Computed values

- Ni4Cu3 (R3): DFT (r2SCAN) density 9.299 g/cm³, mean distance to the nearest neighbour 2.449 Å, lattice constant a 6.571 Å, lattice constant c 6.096 Å, mean distance from the Ni site to its 12 nearest neighbours 2.482 Å
- monoclinic Mg6TeS5 (Cm): DD-PBE0 calculated band gap 4.2 eV
- rhombohedral AlBAs2 (R3m), ε_biax = -1% in the (0001) plane: DFT (LDA) volume 17 Å³ per atom
- monoclinic InAl3Sb4 (Cm): DFT (PBEsol) lowest optical phonon at the zone centre (negative if imaginary) 37.92 cm⁻¹
- TiPtCu (P4/nmm), on the lattice of TiPtAu: DFT (r2SCAN) calculated band gap 0.0 eV
- α-Bi2SeO5 (Aem2), -1.6% biaxial strain in the (100) plane: AK13 calculated band gap 3.8 eV
- orthorhombic YNiAg (Cmcm): DFT (PBEsol) resistivity at 300 K 24 μΩ cm
- trigonal Ta4Nb2C3 (P31m): TM volume 14 Å³ per atom
- Ca2AuBi (Fm-3m), -2.25% biaxial strain in the (001) plane: PET-OMat-S (machine-learned potential) volume 27 Å³ per atom
- cubic Mg2GeO4 (Fd-3m), uniaxially strained by +2.4% along [001]: DFT (PBEsol) (remark: without LO-TO splitting) highest zone-center phonon frequency 736 cm⁻¹ [lab value: unstrained Mg2GeO4 (Fd-3m): highest zone-centre phonon 777 cm⁻¹ (powder, Raman)]
- hexagonal Ti6Al2As (P-62m): HSE12s calculated band gap 0.0 eV
- orthorhombic AgAl3 (Pmmm): BEEF-vdW (remark: doubtful) mean Fermi velocity 11.38 10⁵ m/s
- tetragonal BaIn2Ga2 (I4/mmm): PET-OMat-S (machine-learned potential) volume 27 Å³ per atom
- cubic IrRhIn2 (Fm-3m): DFT (r2SCAN) volume 17 Å³ per atom
- tetragonal MoRu2Si (P4/mmm): PET-OMAD-S (machine-learned potential) shear modulus (Hill average) 134.7 GPa, Young's modulus (Hill average) 347.1 GPa, elastic constant C11 469.2 GPa, elastic constant C12 139.9 GPa, elastic constant C13 212.4 GPa, elastic constant C33 396.4 GPa
- C38-type MnAlGe, uniaxially strained by +1% along [001]: AM05 density of states within about 0.2 eV of the Fermi level 0.439 states/eV per atom, spin polarisation near the Fermi level 6.79 %, largest spin moment on one atom 2.182 μB [lab value: unstrained MnAlGe (Cu2Sb type, P4/nmm): ordered moment 1.7 μB (for Mn, M(I) site)]